DFT results

Compound  Symmetry  Method  Result  experiment
Ta2Mn3O8  I4_1/a  DFT-r2SCAN  magnetic moment per atom 0.00 μB/atom  -
AlGaZn6Sb4Te5 (100) surface  P2_1  r²SCAN+rVV10  surface energy σ 0.49 J m-2  -
SmMnB4  Cmmm  DFT-r2SCAN  ΔE_f -0.59 eV per atom  -
SnNaN  P6_3mc  DFT-r2SCAN  ion-clamped dielectric constant 7.44  -
Ga2CdMg2Sb2Se3 (100) surface  Imm2  DFT-r2SCAN  surface energy σ 0.52 J m-2  -
chalcopyrite CuGaS2  I-42d  DFT-r2SCAN  largest eigenvalue of κ_lat (r2SCAN, phonon BTE, T = 300 K) 12.04 W/(m·K); r2SCAN isotope effect P = (κ_pure − κ_nat)/κ_nat on the lattice thermal conductivity at 300 K 0.6 %  -
Th6ZnS4  Cmcm  DFT-r2SCAN  shear modulus 32 GPa; Young modulus 87 GPa  -
Rh2O3(II)-type Fe2O3  -  r²SCAN+U  volume 9.9 A^3/atom  Fe2O3 (R-3c): volume = 10.04 Å³/atom (diffraction)
CdTl2SiTe4  I-42m  DFT-HSE06  calculated smallest direct gap 1.21 eV; crystal density 6.73 g/cc; decomposition energy ΔE_d (compound minus competing phases) 2 meV per atom  density = 7.075 g/cm³ (tetragonal, X-ray density)
Ir2GaAl  Fm-3m  DFT-r2SCAN  shear modulus 93 GPa; Young modulus 249 GPa  -
CoTiLiSi  F-43m  DFT-r2SCAN  K_0 163 GPa  -
TiMgN2  I-42d  DFT-r2SCAN  calculated smallest direct gap 3.10 eV  -